Calculated properties

r2SCAN meta-GGA gives AlB2-type MnB2 a mean density of states in a window of roughly ±0.4 eV centred on EF of 0.146 states/eV per atom and a maximum local spin moment of 3.052 μB. When it is measured, the ordered moment is 2.6 μB (powder, for Mn, neutron diffraction).